Simulation summary

We ran HSE06 hybrid DFT on Y<sub>2</sub>Ag<sub>3</sub>ScS<sub>6</sub> [C2/m] and found that its high-frequency relative permittivity is 6.11, its index of refraction (n) is 2.47, its birefringence is 0.172, its sub-bandgap reflectance is 0.180 and its optical polarizability is 39.8 Å³ per formula unit. When BiGaO<sub>3</sub> [Pmc2<sub>1</sub>] is calculated with HSE06 hybrid DFT, the high-frequency relative permittivity is 4.90, the index of refraction (n) is 2.21, the birefringence is 0.185, the sub-bandgap reflectance is 0.143 and the optical polarizability is 8.68 Å³ per formula unit. We ran r2SCAN meta-GGA on VO(PO<sub>4</sub>) (oxovanadium(V) phosphate) [C2/c] (remark: has imaginary modes) and found that its high-frequency relative permittivity is 6.96, its index of refraction (n) is 2.64, its birefringence is 0.822, its sub-bandgap reflectance is 0.203, its optical polarizability is 12.5 Å³ per formula unit and its max. polar LO freq. is 1205 1/cm. We ran r2SCAN meta-GGA on K<sub>3</sub>Ho(PO<sub>4</sub>)<sub>2</sub> [P2<sub>1</sub>/m] and found that its high-frequency relative permittivity is 2.70, its ionic permittivity is 6.25, its index of refraction (n) is 1.64, its birefringence is 0.042, its sub-bandgap reflectance is 0.059 and its optical polarizability is 16.6 Å³ per formula unit. When Li2O [P42/mnm] is calculated with HSE06 hybrid DFT, the high-frequency relative permittivity is 2.71, the index of refraction (n) is 1.65, the birefringence is 0.107, the sub-bandgap reflectance is 0.060 and the optical polarizability is 2.42 Å³ per formula unit. When Li2O (Fm-3m) is measured, the electronic permittivity is 2.68 (infrared reflectivity). When Li2O (cubic, Fm-3m) is measured, the refractive index is 1.644 (at 589 nm, 298 K). When Cd<sub>3</sub>ZnS<sub>4</sub> [P-43m] is calculated with r2SCAN meta-GGA, the high-frequency relative permittivity is 5.51, the ionic permittivity is 3.55, the index of refraction (n) is 2.35, the birefringence is 0.000, the sub-bandgap reflectance is 0.162 and the optical polarizability is 27.3 Å³ per formula unit. When Sr<sub>6</sub>HoSc(BO<sub>3</sub>)<sub>6</sub> [R-3] is calculated with r2SCAN meta-GGA, the high-frequency relative permittivity is 3.09, the ionic permittivity is 8.00, the index of refraction (n) is 1.76, the birefringence is 0.029, the sub-bandgap reflectance is 0.075 and the optical polarizability is 39.2 Å³ per formula unit. We ran r2SCAN meta-GGA on GeSi<sub>3</sub>O<sub>8</sub> [P3<sub>2</sub>21] and found that its high-frequency relative permittivity is 2.50, its ionic permittivity is 2.32, its index of refraction (n) is 1.58, its birefringence is 0.012, its sub-bandgap reflectance is 0.051 and its optical polarizability is 12.3 Å³ per formula unit. We ran r²SCAN+rVV10 and HSE06 on Cu<sub>3</sub>(SeO<sub>3</sub>)<sub>2</sub>Cl<sub>2</sub> [C2/m] and found that its high-frequency relative permittivity is 3.80, its ionic permittivity is 9.62, its index of refraction (n) is 1.95, its birefringence is 0.251, its sub-bandgap reflectance is 0.103 and its optical polarizability is 22.5 Å³ per formula unit. We ran HSE06 hybrid DFT on Li<sub>4</sub>RuH<sub>6</sub> [R-3c] and found that its high-frequency relative permittivity is 4.00, its index of refraction (n) is 2.00, its birefringence is 0.033, its sub-bandgap reflectance is 0.111 and its optical polarizability is 11.2 Å³ per formula unit. When Mg<sub>5</sub>CdS<sub>6</sub> [C2/m] is calculated with HSE06 hybrid DFT, the high-frequency relative permittivity is 5.30, the index of refraction (n) is 2.30, the birefringence is 0.003, the sub-bandgap reflectance is 0.155 and the optical polarizability is 30.6 Å³ per formula unit. We ran r²SCAN and r²SCAN+rVV10 on BaAg<sub>2</sub>ZrS<sub>4</sub> [I222] and found that its high-frequency relative permittivity is 6.52, its ionic permittivity is 6.20, its index of refraction (n) is 2.55, its birefringence is 0.080, its sub-bandgap reflectance is 0.191 and its optical polarizability is 30.6 Å³ per formula unit.